First-principles data

Nb3Au (Pm-3n), -3% uniaxial strain along [111] by r2SCAN+rVV10 => calculated bandgap energy 0.00 eV [measured: unstrained Nb3Au (Pm-3n): band gap = 0 eV (a metal, no gap)]
β-quartz germanium oxide by RPBE => calculated bandgap energy 2.50 eV [measured: GeO2 (amorphous): optical gap = 5.6 eV (absorption edge, fused glass)]
fersmite (calcium metaniobate), -0.75% biaxial strain in the (001) plane by LDA => calculated bandgap energy 3.65 eV
NbPb2ScO6 (#38), +2% biaxial strain in the (001) plane, other dimensions held by WC => calculated bandgap energy 2.74 eV [measured: unstrained NbPb2ScO6 (alloy, Pm-3m): band gap = 3.2 eV (optical absorption edge)]
boron nitride (BN) (#187), +4.5% biaxial strain in the (0001) plane by HSE06@PBE => calculated bandgap energy 5.39 eV [measured: unstrained BN (P-6m2): optical gap = 6.04 eV (deep-UV cryogenic micro-photoluminescence of the exciton)]
GaIn2PAs2 (#44) by TPSS => calculated bandgap energy 0.00 eV
Zr2HfN3 (#11) by PBEsol => calculated bandgap energy 0.00 eV
Pb2ZrTiO6 (Imm2), +3% shear strain between [010] and [001] by HSEsol => calculated bandgap energy 3.90 eV
NbTeF2 (#123) by PBEsol => calculated bandgap energy 0.00 eV
beta-Si3N4 (P63/m) by HSE06@PBE => calculated bandgap energy 5.71 eV [measured: Si3N4 (amorphous): band gap = 5.0 eV (298 K)]
SnZrS4, sheet, +0.8% uniaxial strain in its plane, at right angles to a shortest lattice vector by rev-vdW-DF2 (remark: doubtful: the gap is so narrow that the bands may be crossed or inverted) => calculated bandgap energy 0.12 eV
SnTe2 (Fd-3m) by PBE => calculated bandgap energy 0.00 eV